With HSE06@PBE, we obtain for MgZnO2 (010) (space group Cm, No. 8) (6.5 Å film) a theoretical electronic band gap of 3.87 eV. Experimentally, MgZnO2 (alloy, P63mc) has a band gap of 4.5 eV (film).
Calculations on NiAs-type CrTe with HSE03 yield a theoretical electronic band gap of 0.00 eV. When it is measured, the band gap is 0 eV (B8_1 (NiAs type), metallic, no gap).